DFT results

formula & symmetry & case & functional & remark & result & observed \\
\hline
chalcopyrite zinc germanium arsenide & - & - & GGA-PBEsol & - & enthalpy of formation -0.13 eV/atom & formation enthalpy -73.2 kJ/mol, or -0.19 eV/atom \\
InB3As4 & P-4m2 & - & r²SCAN & - & volume per atom 16.8 Å³/atom & - \\
Cs2 Hg3 Pb2 S8 & P-1 & - & HSE06 & - & volume per atom 32.4 Å³/atom & - \\
Ag1 Ca2 Fe1 O6 & R-3 & - & r²SCAN & - & net magnetization 0.38 μB/atom & - \\
Au2 In1 Y2 & Cmmm & - & r2SCAN+SOC & - & mean density of states in a window of roughly ±0.2 eV centred on EF 0.527 states/eV per atom & - \\
Al3 Ga1 P3 Sb1 & Amm2 & - & r²SCAN & - & volume per atom 22.5 Å³/atom & - \\
Ag2 Hg1 Se1 Si1 Te3 & Cm & - & GGA-PBEsol & - & B0 42 GPa & - \\
Al1 Fe2 Si2 & P-3m1 & - & HSE06 & - & minimum optical phonon frequency ω_min at the Γ point (imaginary modes negative) 138.5 cm-1 & - \\
Al3 Ni1 Pt2 & R3m & (11-20) biaxial strain, ε∥ = +1%, ε⊥ = 0 & r²SCAN & without LO-TO splitting & maximum zone-center phonon frequency (no LO-TO splitting) 312 cm-1 & - \\
Se5 Sn3 Te1 & R3 & +0.75% equibiaxial strain in (0001) & HSE06 & - & calculated smallest valence-to-conduction band gap at the same k-point 1.141 eV & - \\
I3 P1 Zn3 & Pm & - & r²SCAN & - & average Zn-site bond length (first coordination sphere) 2.306 Å & - \\
Ag2 Cs1 Rb1 S2 & P4mm & - & r²SCAN & without LO-TO splitting & maximum zone-center phonon frequency (no LO-TO splitting) 213 cm-1 & - \\
Cd1 Te4 Zn3 & Amm2 & - & GGA-PBEsol & - & frequency of the highest optical mode at Γ in the computed cell 189.2 cm-1; energy relative to the composition-weighted average of ZnTe and CdTe in their P42/mnm forms 10.83 meV/atom & - \\
Al1 Au3 Zn2 & Cmmm & at 10 GPa & r2SCAN+SOC & - & calculated VBM–CBM gap 0.00 eV & - \\
Al1 Ir1 Pt1 Ta1 & R3m & - & GGA-PBEsol & - & mass density 16.02 g/cm^3 & - \\
In2 N3 Sc1 & Immm & - & r²SCAN & - & harmonic mean of the directional hole effective masses 0.453 mₑ & - \\
Ca4 Po3 Te1 & Pm-3m & - & LDA & - & B0 41 GPa & - \\
As1 Mg2 Sb3 Sr4 & Cm & - & r2SCAN+rVV10 & doubtful: it includes the strain energy of another functional's geometry & energy relative to the composition-weighted average of Sr2MgSb2 and Sr2MgAs2 in their Cmc21 forms 5.221 meV/atom & - \\
fluorite-type platinum dialuminide & - & - & vdW-DF-C09 & - & volume per atom 17.5 Å³/atom & volume 17.20 Å³/atom (diffraction) \\
Ga3 N2 Sb1 & Cm & - & SevenNet-0 (machine-learned potential) & doubtful: it relaxed to a cell whose proportions differ from the given one's by over 8% & enthalpy of formation -0.05 eV/atom & - \\
C3 Ge4 Sn1 & P3m1 & - & GFN1-xTB (tight binding) & without LO-TO splitting & maximum zone-center phonon frequency (no LO-TO splitting) 865 cm-1 & - \\
Ga1 Rh3 & P6_3/mmc & - & GGA-PBEsol & - & B0 246 GPa & - \\
CsNaAg2Te2 & P-3m1 & - & MS-PBEl & - & enthalpy of formation -0.63 eV/atom & - \\
Ge1 Ir1 Ta1 & P-6m2 & - & optB88-vdW & - & mean density of states in a window of roughly ±0.2 eV centred on EF 0.279 states/eV per atom & - \\
Cd1 Pb1 S1 Te1 & Pmm2 & - & r²SCAN & - & minimum optical phonon frequency ω_min at the Γ point (imaginary modes negative) 44.33 cm-1 & - \\
Hf1 N2 Zn1 & I4_1/amd & - & HSE06 & - & calculated smallest valence-to-conduction band gap at the same k-point 2.848 eV & - \\
K1 Na2 O3 P1 S1 & Cm & -0.5% equibiaxial strain in (001) & r²SCAN & without LO-TO splitting & maximum zone-center phonon frequency (no LO-TO splitting) 1056 cm-1 & - \\
Al4 As1 Sb3 & R3m & - & MACE-MPA-0 (machine-learned potential) & without LO-TO splitting & maximum zone-center phonon frequency (no LO-TO splitting) 320 cm-1 & - \\
At1 Cl2 Li3 & Imm2 & +1.2% equibiaxial strain in (001) & PET-MAD-S 1.6 (machine-learned potential) & - & volume per atom 24.9 Å³/atom & - \\
SrCaAuSb & F-43m & +0.75% uniaxial strain along [100] & r²SCAN & - & minimum optical phonon frequency ω_min at the Γ point (imaginary modes negative) 41.97 cm-1 & - \\
Br2 Cl1 Cs3 & P-3m1 & - & LDA & - & Hill shear modulus 7.78 GPa; Young's modulus E in the Hill approximation 20.64 GPa; C11 30.18 GPa; C12 11.55 GPa; C13 17.58 GPa & - \\
Cr3 Mn1 Sn2 & P4mm & - & GGA-PBEsol & - & mean density of states in a window of roughly ±0.4 eV centred on EF 1.067 states/eV per atom & - \\